Simulation summary

formula & symmetry & case & functional & remark & result & experimental value \\
\hline
VS$_2$ & P-3m1 & two-dimensional (2D) nanosheet, 2L & PW91 & - & DOS near E$_F$ (about ±0.2 eV) 0.700 states/eV per atom & - \\
Ga$_2$AsBi & P3m1 & - & PBE & without LO-TO splitting & highest optical phonon frequency at Γ 233 cm-1 & - \\
HfTiSn$_2$S$_8$ & P1 & - & TPSS & - & DOS near E$_F$ (about ±0.4 eV) 0.132 states/eV per atom & - \\
L11 PtAg & R-3m & (10-10) slab, thickness t = 5.7 Å & PBE & - & mean nearest-neighbour (NN) spacing 2.743 Å; distance between the top and bottom atomic planes of the slab 4.950 Å; smallest interatomic separation 2.636 Å & - \\
GaAlSbAs & I2$_1$2$_1$2$_1$ & - & PET-MAD-S 1.6 (machine-learned potential) & - & bulk elastic modulus 58 GPa & - \\
Pb$_3$Sn$_2$GeP$_6$ & P31m & - & LDA & - & electron band mass 0.31 m_e & - \\
CuO & - & (101) film, about 8 Å thick, with S for the outermost O & LDA & - & vacuum work function 5.5 eV & - \\
tetragonal rutile VO$_2$ & - & (001) slab, thickness t = 7.0 Å & PBEsol & - & vacuum work function 4.7 eV & VO2 (P21/c): work function 4.81 eV \\
In$_3$PAs$_2$ & Imm2 & - & PET-OMat-S (machine-learned potential) & - & E$_{form}$ -0.2 eV atom⁻¹ & - \\
cubic GaP & - & (110) slab, thickness t = 7.7 Å & PBE+D3(BJ) & doubtful: it includes the strain energy of another functional's geometry & specific surface energy 1.1 J/m² & surface energy 1.9 J/m² (zinc-blende, (110) face) \\
CoCu$_3$ & Cmcm & - & MEAM (force field) & - & bulk elastic modulus 156 GPa & - \\
α-Cr & - & (001) slab, thickness t = 12.7 Å & LDA & doubtful & vacuum work function 4.2 eV & Cr (bcc, Im-3m): work function 4.58 eV (photoelectric) \\
IrO$_2$ & P4$_2$/mnm & neutral oxygen vacancy defect, O-rich case, periodic cell with 24 atoms & RPBE & doubtful: it includes the strain energy of another functional's geometry & defect formation energy 2.8 eV & - \\
Ca$_2$FeO$_3$Cl & P4/nmm & two-dimensional (2D) nanosheet, 2L & PBE+D3(BJ) & - & mean nearest-neighbour (NN) spacing 2.181 Å; distance between the outermost atomic planes 25.55 Å; average interlayer spacing 13.75 Å & - \\
rutile MnF2 & P42/mnm & Fe substituting for Mn, 1 in 8 & r2SCAN & - & lattice parameter a 4.843 Å; unit-cell parameter c 3.294 Å; avg. dopant–NN distance (6 neighbors) 2.083 Å; relative change in volume per atom -0.986 % & - \\
Fe2Cu4PtNi & Amm2 & - & PET-OMat-S (machine-learned potential) & - & transverse elastic wave velocity in the polycrystal 2.296 km/s; elastic-constant Debye temperature T$_D$ 331.8 K & - \\
HfSn$_2$S$_5$Se & Cm & two-dimensional (2D) nanosheet, 2L & PET-OMat-S+D3(BJ) (machine-learned potential) & - & cleaving energy 0.3 J/m² & - \\
ZnSnO$_3$ & C2/m & (001) slab, thickness t = 22.6 Å & PBE & doubtful: it includes the strain energy of another functional's geometry & specific surface energy 0.8 J/m² & - \\
GaAl$_3$N$_4$ & R-3m & - & SevenNet-0 (machine-learned potential) & - & volume 9 Å³/atom & - \\
In$_4$CN$_3$ & Pm-3m & - & PET-OMat-S (machine-learned potential) & - & volume 13 Å³/atom & - \\
hexagonal Na$_3$Bi & P6$_3$/mmc & (0001) slab, thickness t = 14.4 Å & HSEsol & - & ionization potential 3.2 eV & - \\
Ga2SeS & P-6m2 & neutral Se-on-Ga antisite (next to 1 Ga and 3 S), 32-atom cell & PBE+D3(BJ) & - & net spin magnetisation per cell 0.999 μB; maximum local spin moment 0.254 μB & - \\
ReWMo$_2$P$_4$As$_4$ & P1 & - & SCAN & doubtful: it includes the strain energy of another functional's geometry & energy relative to the composition-weighted average of WMoP$_2$As$_2$ and ReMoP$_2$As$_2$ in their Cm forms -1.930 meV atom⁻¹ & - \\
Sr$_2$Co$_2$O$_5$ & P4/mmm & - & SCAN & - & maximum local spin moment 2.466 μB & SrCoO2.5 (Ima2): ordered moment 3.12 μB (for Co, give or take 0.13, the larger of two, on the octahedral site, at 10 K, by neutron diffraction, on a powder) \\